Simulation summary

Formula, Symmetry, Functional, Result, experiment
CuSO4, Pnma, PBE+D3, total (electronic + ionic) dielectric constant 11.8, "static permittivity = 10.3 (293 K, anhydrous)"
AlVTe2O8, #14, PBE+U, calculated smallest valence-to-conduction band separation at the same k-point 2.85 eV, band gap = 2.9 eV (UV-vis diffuse reflectance)